DFT results

* orthorhombic FeB (iron monoboride) in Cmcm: DFT-PBE electronic density of states near the Fermi level (within about 0.4 eV) 0.759 states/eV per atom, electron spin polarization in an energy window around EF -49.30 %, maximum spin magnetic moment on a single atom 1.229 μ_B; vs lab value: FeB (Pnma): ordered moment 1.1 μB (for Fe, 4 K, magnetisation)
* wurtzite aluminum nitride in P63mc, under +2.4% of biaxial strain in the (0001) plane: DFT-PBEsol lattice parameter a 3.189 Å, c-axis lattice parameter 4.905 Å; vs lab value: unstrained AlN (wurtzite, P63mc): a = 3.112 Å